HSE06 run on Ca3As2P (P-62m) finished: computed minimum direct band gap = 1.619 eV, polycrystalline shear modulus in the Voigt-Reuss-Hill approximation = 33.79 GPa, Young's modulus E in the Hill approximation = 83.29 GPa, C11 = 97.74 GPa, C12 = 35.23 GPa, C13 = 23.10 GPa
HSE06+BSE run on sinoite (Si2N2O), -4.5% isotropic strain within the (010) plane finished: Eb (lowest direct exciton) = 0.616 eV, optical gap (lowest bright exciton) = 6.825 eV, index of refraction n at a wavelength of 589 nm accounting for electron-hole attraction = 1.911; vs experiment: unstrained Si2N2O (Cmc21): refractive index 1.855 (at 589 nm, middle principal value)
HSE06+D3(BJ) run on RhO2 (R-3m) finished: computed electronic band gap = 0.0 eV
r2SCAN run on Pb5S2Se2Te (R3m) (remark: doubtful) finished: electron effective mass = 0.16 mₑ
AFQMC run on Na2HOCl (P4mm) finished: cohesive energy Ec = 3.459 eV per atom
HSE06 run on CuIn2 (Fm-3m) finished: density of states N(E) averaged over approximately EF ± 0.2 eV = 0.286 states/eV per atom, mean Fermi speed = 15.29 10⁵ m/s
rMS-RPBEl run on Cu2GaAlSe4 (I-42m) finished: enthalpy of formation = -0.5 eV per atom
PET-OMat-S (machine-learned potential) run on YRhPdIn (F-43m) finished: atomic volume = 19 Å³/atom